{"compound": "Ni3La4O10", "space_group": "Cmce", "lab value": "volume 12.16 Å³/atom (diffraction)", "method": "vdW-DF-cx", "mean atomic volume [Å^3/atom]": 11.8}
{"compound": "pyrochlore Re2Cd2O7", "lab value": "volume 12.13 Å³/atom (diffraction)", "method": "MS2", "mean atomic volume [Å^3/atom]": 12.1}
{"compound": "Co2B", "space_group": "I4/mcm", "lab value": "volume 8.85 Å³/atom (diffraction)", "method": "GGA-PBEsol", "mean atomic volume [Å^3/atom]": 8.4}
{"compound": "α-CuN3", "method": "MS2", "mean atomic volume [Å^3/atom]": 13.0}
{"compound": "Na2IrO3", "space_group": "C2/m", "method": "B3LYP", "mean atomic volume [Å^3/atom]": 11.6}
{"compound": "CaSiN2", "space_group": "Pbca", "lab value": "volume 12.11 Å³/atom (150 K, diffraction)", "method": "r2SCAN+rVV10", "mean atomic volume [Å^3/atom]": 12.0}
{"compound": "Bi4Pb7Se13", "space_group": "C2/m", "lab value": "volume 28.80 Å³/atom (300 K, diffraction)", "method": "BEEF-vdW", "mean atomic volume [Å^3/atom]": 31.4}
{"compound": "Mo2BC", "space_group": "Cmcm", "method": "LDA", "mean atomic volume [Å^3/atom]": 10.0}
{"compound": "ZrRb2F6", "space_group": "P-3m1", "lab value": "volume 17.60 Å³/atom (diffraction)", "method": "r2SCAN0", "mean atomic volume [Å^3/atom]": 17.0}
{"compound": "Magnéli phase V5O9", "lab value": "volume 10.00 Å³/atom (diffraction)", "method": "SCAN", "mean atomic volume [Å^3/atom]": 10.0}
{"compound": "Ce2O3", "space_group": "P-3m1", "lab value": "Ce2O3 (P321): volume 15.80 Å³/atom (diffraction)", "method": "LAK", "mean atomic volume [Å^3/atom]": 16.3}
{"compound": "1T-PtS2", "lab value": "volume 18.26 Å³/atom (diffraction)", "method": "vdW-DF3-opt2", "mean atomic volume [Å^3/atom]": 18.0}
{"compound": "post-perovskite PtCaO3", "lab value": "volume 11.40 Å³/atom (diffraction)", "method": "vdW-DF-cx", "mean atomic volume [Å^3/atom]": 11.4}
{"compound": "GaZr2", "space_group": "I4/mcm", "lab value": "volume 20.39 Å³/atom (diffraction)", "method": "r2SCANh", "mean atomic volume [Å^3/atom]": 20.3}
{"compound": "beta-SrCN2", "space_group": "R-3m", "lab value": "volume 17.12 Å³/atom (293 K, diffraction)", "method": "vdW-DF-cx", "mean atomic volume [Å^3/atom]": 17.0}
{"compound": "cubic SnNb3", "lab value": "volume 18.49 Å³/atom (diffraction)", "method": "HSE06+D3", "mean atomic volume [Å^3/atom]": 17.6}
{"compound": "rock-salt MgS", "lab value": "volume 17.61 Å³/atom (diffraction)", "method": "GGA-PBEsol", "mean atomic volume [Å^3/atom]": 17.4}
{"compound": "hexagonal close-packed Lu", "lab value": "volume 29.50 Å³/atom (diffraction)", "method": "GGA-PBE", "mean atomic volume [Å^3/atom]": 29.1}
{"compound": "K2MgC2O6", "space_group": "R-3m", "method": "LDA", "mean atomic volume [Å^3/atom]": 11.2}
{"compound": "rock-salt EuS", "lab value": "volume 26.58 Å³/atom (diffraction)", "method": "LAK", "mean atomic volume [Å^3/atom]": 26.4}
{"compound": "ErCl3", "space_group": "C2/m", "method": "rVV10", "mean atomic volume [Å^3/atom]": 29.2}
{"compound": "Eu3S4", "space_group": "I-43d", "lab value": "volume 20.52 Å³/atom (diffraction)", "method": "r2SCANh", "mean atomic volume [Å^3/atom]": 22.6}
{"compound": "La2O6S", "space_group": "C2/c", "method": "BEEF-vdW", "mean atomic volume [Å^3/atom]": 14.2}
{"compound": "C15 Al2Yb", "method": "optB88-vdW", "mean atomic volume [Å^3/atom]": 20.2}
{"compound": "LiNiPO4", "space_group": "Pnma", "lab value": "volume 9.81 Å³/atom (diffraction)", "method": "rVV10", "mean atomic volume [Å^3/atom]": 10.1}
{"compound": "alpha-ThSi2-type LaSi2", "method": "r2SCAN0", "mean atomic volume [Å^3/atom]": 21.8}
{"compound": "siderite (FeCO3)", "lab value": "volume 9.76 Å³/atom (diffraction)", "method": "r2SCAN+D3", "remark": "D3 may have made this false", "mean atomic volume [Å^3/atom]": 9.6}
{"compound": "Ca2N", "space_group": "R-3m", "lab value": "volume 24.02 Å³/atom (298 K, diffraction)", "method": "PBE+D3", "mean atomic volume [Å^3/atom]": 22.9}
{"compound": "pyrochlore La2Hf2O7", "space_group": "Fd-3m", "method": "r2SCAN0", "mean atomic volume [Å^3/atom]": 14.1}
{"compound": "titanite (TiCaSiO5)", "space_group": "C2/c", "lab value": "volume 11.43 Å³/atom (diffraction)", "method": "revPBE+D3", "mean atomic volume [Å^3/atom]": 11.5}
{"compound": "hemimorphite (Zn4Si2O7(OH)2·H2O)", "lab value": "volume 11.48 Å³/atom (diffraction)", "method": "HSE06+D3", "mean atomic volume [Å^3/atom]": 11.4}
{"compound": "Cs2CO3", "space_group": "P2_1/c", "lab value": "volume 21.21 Å³/atom (diffraction)", "method": "rVV10", "mean atomic volume [Å^3/atom]": 20.7}